Calculated properties

monoclinic SSeTi (P2/m, no. 10); r2SCAN+D3(BJ); ΔEf: -1.4 eV per atom
tetragonal Cd₄GeS₃Te₂ (I4mm, no. 107); MACE-MPA-0 (machine-learned potential); ΔEf: -0.4 eV per atom
monoclinic ordered Ga₀.₅Al₀.₅P₀.₂₅Sb₀.₇₅ (Pm, no. 6); DFT-PBEsol; ΔEf: -0.1 eV per atom
hexagonal Ge₃Mg₂O₈ (P6₃mc, no. 186); r2SCAN+rVV10 (remark: doubtful: it includes the strain energy of another functional's geometry); ΔEf: -2.3 eV per atom
CsLaSi4 (Pmmm); DFT-PBEsol; ΔEf: -0.3 eV per atom
hexagonal Br₃CsZn (P6₃/mmc, no. 194); PET-OMat-S (machine-learned potential); ΔEf: -1.4 eV per atom
rhombohedral calcium metaniobate (CaNb₂O₆) (R3, no. 146); MACE-MPA-0 (machine-learned potential); ΔEf: -2.8 eV per atom [measured: CaNb2O6 (Pbcn): formation enthalpy -2675.2 kJ/mol (298 K)]
GeSb2Te4 (R3m); PET-OMat-S (machine-learned potential) (remark: doubtful: it includes the strain energy of another functional's geometry); ΔEf: -0.1 eV per atom [measured: GeSb2Te4 (phase not stated): formation enthalpy -92 kJ/mol]
hexagonal Ag₃Cu₃Ni₂ (P6̄m2, no. 187); DFT-PBE; ΔEf: 0.3 eV per atom
ScInN2 (Pm); PET-MAD-S 1.6 (machine-learned potential); ΔEf: -1.1 eV per atom
hexagonal manganese(II) telluride; SevenNet-l3i5 (machine-learned potential) (remark: not the ground state); ΔEf: -0.1 eV per atom [measured: formation enthalpy -109 kJ/mol, or -0.563 eV per atom (at 298 K, from electromotive forces at 300–450 K)]
GaPt7 (Fm-3m); DFT-PBEsol; ΔEf: -0.2 eV per atom
monoclinic Cu₃GeO₄ (Cm, no. 8); rev-vdW-DF2; ΔEf: -0.7 eV per atom
rhombohedral AlAu (R3̄m, no. 166); PET-OMAD-S (machine-learned potential); ΔEf: -0.3 eV per atom [measured: AlAu (phase not stated): formation enthalpy -18.5 kcal/mol, or -0.401 eV/atom (298 K)]
tin(IV) selenide (SnSe₂), two-dimensional structure; DFT-PBE; ΔEf: -0.3 eV per atom
tetragonal Cu₂FN (P4̄m2, no. 115); PET-MAD-S 1.6 (machine-learned potential); ΔEf: -0.2 eV per atom
Ni2Si (Fm-3m); MACE-MPA-0 (machine-learned potential); ΔEf: -0.4 eV per atom [measured: Ni2Si (δ, orthorhombic, Pnma): formation enthalpy -33.6 kcal/mol]
trigonal ordered Sn₀.₂₅Ge₀.₃₇₅Si₀.₃₇₅ (P3m1, no. 156); MS2 (remark: doubtful: it includes the strain energy of another functional's geometry); ΔEf: 0.1 eV per atom
trigonal MoSTe₃V (P3m1, no. 156); PBE+D3(BJ); ΔEf: -0.5 eV per atom
monoclinic MnNbSn₂ (P2₁, no. 4); DFT-PBEsol; ΔEf: 0.0 eV per atom
Sb4STe5 (Pm); PET-OMat-S+D3(BJ) (machine-learned potential); ΔEf: -0.2 eV per atom
orthorhombic Al₁₀Ba₁₀BiIn (Pmm2, no. 25); MACE-MPA-0 (machine-learned potential); ΔEf: -0.3 eV per atom
cubic barium titanium oxide (Pm3̄m, no. 221), optimization started from an orthorhombic Pmmm cell; DFT (r2SCAN); ΔEf: -3.4 eV per atom [measured: BaTiO3 (P4mm): formation enthalpy -1659.8 kJ/mol (298 K)]
ZnBi2GeO6 (R3); DFT-PBEsol; ΔEf: -1.5 eV per atom
rhombohedral Ge₄NiRu (R3̄m, no. 166); SevenNet-l3i5 (machine-learned potential); ΔEf: -0.2 eV per atom
cubic Ga₄N (P4̄3m, no. 215); DFT-PBE (remark: doubtful: it includes the strain energy of another functional's geometry); ΔEf: 0.3 eV per atom
InSn (Cmme); DFT (r2SCAN); ΔEf: 0.1 eV per atom
rock-salt HgTe (Fm-3m); DFT-PBEsol; ΔEf: -0.1 eV per atom [measured: HgTe (F-43m): formation enthalpy -7.6 kcal/mol (298 K)]
rhombohedral MoS₆TaV₂ (R3, no. 146); DFT-PBE (remark: doubtful); ΔEf: -0.8 eV per atom
tetragonal Al₂C₂La₃Ti₃ (P4mm, no. 99); r2SCAN+D3(BJ); ΔEf: -0.2 eV per atom
trigonal CoNiRuSi₆ (P3m1, no. 156); PET-OMat-S (machine-learned potential); ΔEf: -0.4 eV per atom
trigonal Ge₂HfSi (P3m1, no. 156); LAK (remark: doubtful: it includes the strain energy of another functional's geometry); ΔEf: 0.3 eV per atom